LuTiO3 (space group #148) by r2SCAN → modulus of rigidity (G) 68 GPa, modulus of elasticity in tension 182 GPa
TiSi2N4 (space group #164) by r2SCAN+rVV10 → cell volume per atom 10.2 Å³ per atom
Bi3GaMo2O12 (space group #81) by r2SCAN → formation enthalpy -1.81 eV atom⁻¹
Ca2MgMoO6 (space group #14) by r2SCAN → cell volume per atom 11.5 Å³ per atom
AgCd2AlTe4 (space group #121) by r2SCAN+rVV10 → net spin moment 0.00 μ_B/atom
KCa7InSn6Te7O42 (space group #143) by r2SCAN+rVV10 → formation enthalpy -1.97 eV atom⁻¹
Pd2PtB (space group C2221) by r2SCAN → net spin moment 0.00 μ_B/atom
Ba2SrFe2O6 (space group I4/mmm) by r2SCAN+U → formation enthalpy -2.51 eV atom⁻¹
Rb2La2S3 (space group #166) by r2SCAN+rVV10 → computed band gap E_g 0.00 eV
RbAu (space group #63) by optB86b-vdW → cell volume per atom 35.0 Å³ per atom; vs lab value: RbAu (Pm-3m): volume 34.41 Å³/atom (293 K, diffraction)
NiV2O6 (space group #12) by r2SCAN+U → density 4.29 g cm⁻³, decomposition energy ΔE_d (compound minus competing phases) 11 meV/atom
MgZnSiO4 (space group #62) by HSE06 → computed smallest direct gap 5.61 eV